DFT results

praseodymium palladium antimonide PrPdSb₂ (P4/nmm, no. 129); r²SCAN+rVV10; formation energy from the elements: -0.95 eV atom⁻¹
graphite monofluoride (CF); HSE06+D3; HSE06 bulk modulus: 70 GPa; elastic shear modulus μ at the HSE06 level: 52 GPa; E (HSE06): 125 GPa
RbFeMo2O8 (P-3m1); r²SCAN+U; smaller of the donor d-orbital contribution to the VBM and the acceptor d-orbital contribution to the CBM: 4 %
OsSbAs (Pmn2₁, no. 31); r2SCAN meta-GGA; computed energy gap: 0.34 eV
calcium nickel manganese oxide Ca₂Ni₃Mn₂O₁₂ (P1̄, no. 2); r²SCAN+U; formation energy from the elements: -1.67 eV atom⁻¹
Mn2OIBr (I4mm); a study of an altermagnet's splitting in HSE06 (with r²SCAN's k-mesh correction) (remark: from a coarse k-mesh); average altermagnetic splitting ⟨ΔE⟩ from HSE06: 0.529 eV
InOBr (Pmmn, no. 59); DFT (PBE); crystal density: 4.73 g/cm³; formation energy ΔE_cp relative to the most competing phases: -9 meV per atom; E_coh: 3.52 eV atom⁻¹
barium cadmium phosphide BaCd₂P₂ (P3̄m1, no. 164); an optimally tuned hybrid with spin-orbit coupling; computed energy gap: 1.47 eV [lab value: band gap = 1.51 eV (extrapolated with Varshni's formula, for 0 K, by photoluminescence)]
alpha-TiNI (Pmmn); r2SCAN meta-GGA; formation energy from the elements: -1.36 eV atom⁻¹
intermetallic KCaBi (F4̄3m, no. 216); r2SCAN meta-GGA; magnetic moment: 0.00 μB/atom
Ra2YBiO6 (Fm-3m); r2SCAN meta-GGA; magnetic moment: 0.00 μB/atom
potassium lithium manganese oxide KLiMn₂O₅ (P1, no. 1); r²SCAN+U; crystal density: 3.51 g/cm³
PdSi2S5 (Cm); optB86b-vdW; crystal density: 3.07 g/cm³; formation energy ΔE_cp relative to the most competing phases: 23 meV per atom
As2SeS (P21); r²SCAN+rVV10; magnetic moment: 0.00 μB/atom
Fe₂MnO₂F₄ (Pnnm, no. 58); r²SCAN+U; average volume per atom: 11.6 Å^3/atom
intermetallic RbPd₂Tl₂ (I4/mmm, no. 139); r2SCAN meta-GGA; crystal density: 8.90 g/cm³; formation energy ΔE_cp relative to the most competing phases: 90 meV per atom; E_coh: 2.76 eV atom⁻¹; DOS at the Fermi level: 0.37 per eV per atom
aluminum molybdenum oxide AlMoO₄ (Cmmm, no. 65); r²SCAN+U; crystal density: 5.17 g/cm³
rubidium sodium oxide RbNaO (R3̄m, no. 166); r²SCAN+rVV10; formation energy from the elements: -1.20 eV atom⁻¹
europium zinc germanide EuZnGe (P6₃/mmc, no. 194); r2SCAN meta-GGA; computed energy gap: 0.00 eV
magnesium iridium hydride Mg₂IrH₇ (Fm3̄m, no. 225); r2SCAN meta-GGA; average volume per atom: 7.3 Å^3/atom
MgY₂O₂Br₄ (P2₁/m, no. 11); r2SCAN meta-GGA; average volume per atom: 23.2 Å^3/atom
MnO2 (Pmmn); DFT (PBE); crystal density: 3.98 g/cm³; formation energy ΔE_cp relative to the most competing phases: 107 meV per atom; E_coh: 4.95 eV atom⁻¹ [lab value: MnO2 (phase not stated): cohesive energy = 1299.1 kJ/mol (298.15 K, atomisation enthalpy at 298 K); MnO2 (pyrolusite, P42/mnm): density = 5 g/cm³]
lutetium actinium scandium oxide LuAc₂ScO₆ (P2₁/m, no. 11); HSE06 hybrid DFT; computed direct band gap: 6.05 eV; crystal density: 8.75 g/cm³; formation energy ΔE_cp relative to the most competing phases: 12 meV per atom
sodium thallium oxide NaTlO (P4/nmm, no. 129); HSE06 hybrid DFT; computed direct band gap: 1.40 eV; crystal density: 6.74 g/cm³; formation energy ΔE_cp relative to the most competing phases: 121 meV per atom